First-principles data

| Compound | Space group | System | Theory | Remark | Volume per atom [Å3/atom] | experiment |
|---|---|---|---|---|---|---|
| Sr2TiSnO6 | I4/m | +3% uniaxial strain along [110] | GGA-PBE | - | 13.2 | - |
| rhombohedral Pb2STe | R-3m | - | LDA | - | 28.1 | - |
| rocksalt NiO | - | -1% (001) biaxial strain | MACE-MPA-0 (machine-learned potential) | not the ground state | 9.5 | unstrained NiO (Fm-3m): volume = 9.12 Å³/atom (diffraction) |
| LaIrGe3 | I4mm | at 4 GPa | MACE-MPA-0 (machine-learned potential) | - | 19.7 | - |
| trigonal ScGa3Al2P6 | P3m1 | - | GGA-PBEsol | - | 21.1 | - |
| MgNiFe4O8 | R3m | at 6 GPa | rigid-ion Morse (force field) | - | 9.8 | - |
| GaAlNBi | Pmm2 | - | GGA-PBEsol | - | 19.4 | - |
| tetragonal CaYPS | P4/mmm | -0.8% (100) biaxial strain | GGA-PBEsol | - | 21.9 | - |
| rhombohedral NaAgTa2O6 | R3 | - | GGA-PBE | - | 12.2 | - |
| eta2-AlCu | - | relaxed from C2/m | EAM (force field) | - | 13.4 | volume = 14.03 Å³/atom (diffraction) |
| monoclinic HfSi3O8 | C2 | under 9 GPa pressure | GGA-PBEsol | - | 9.5 | - |
| orthorhombic HfSnSi2O8 | Immm | - | r²SCAN | - | 10.0 | - |
| tetragonal Sr2TiNbO6 | P4/mmm | - | optB88-vdW | - | 12.9 | - |
| orthorhombic LiC | Immm | - | PBE+D3(BJ) | - | 11.1 | volume = 11.99 Å³/atom (diffraction) |
| tetragonal Fe7CoPdNi5 | P4mm | -1.5% (001) biaxial strain | MACE-MPA-0 (machine-learned potential) | - | 11.7 | - |
| monoclinic Mg4ZnCdO6 | Pm | -1% (001) biaxial strain | MACE-MPA-0 (machine-learned potential) | - | 10.3 | - |